First-principles data

Q: What does mBEEF give for hafnium vanadium indium nitride (HfVInN) (space group P-3m1, No. 164)?
A: The enthalpy of formation is -0.9 eV/atom.

Task: estimate the MACE-MPA-0 (machine-learned potential) result for Sr6S5Se (space group C2/m, No. 12).
Answer: bulk modulus 46 GPa

Q: What does DFT (PBEsol) give for Hg2Zn3S3Se2 (space group R3m, No. 160)?
A: The bulk modulus is 63 GPa.

Task: estimate the DFT-LDA result for intermetallic TiHfAu (space group P4/nmm, No. 129).
Answer: V/N 18 Å³ per atom

Task: estimate the vdW-DF2 result for AuPS2 (space group Pm, No. 6) (remark: doubtful).
Answer: mh* (harmonic average over directions) 1.056 m₀

Q: What does r2SCAN meta-GGA give for intermetallic VWRh6 (space group P4/mmm, No. 123)?
A: The V/N is 14 Å³ per atom.

Q: What does AM05 give for Cd2Pb2P3Sb (space group C2, No. 5)?
A: The DOS near EF (about ±0.2 eV) is 0.046 states/eV per atom.

In the lab, LaSe2 (P21/c) shows a band gap of 1.06 eV (film, optical transmission).
Q: What does PBEsol+D3(BJ) give for lanthanum diselenide (LaSe2) (space group P21/c, No. 14)?
A: The computed E_gap is 0.0 eV.

Task: estimate the r2SCAN+rVV10 result for intermetallic PdNi2Al3 (space group P4/mmm, No. 123).
Answer: V/N 12 Å³ per atom

Q: What does DFT (PBEsol) give for K2CaCl4 (space group C2/m)?
A: The computed direct band gap is 5.061 eV.

Task: estimate the DFT-LDA result for calcium tungsten nitride (Ca3W2N6) (space group I4/mmm, No. 139).
Answer: DOS near EF (about ±0.4 eV) 0.096 states/eV per atom

Q: What does HSE06 hybrid DFT give for La2PTe (space group P4/mmm, No. 123)?
A: The DOS near EF (about ±0.2 eV) is 0.295 states/eV per atom and the Fermi-surface average of vF is 8.443 10⁵ m/s.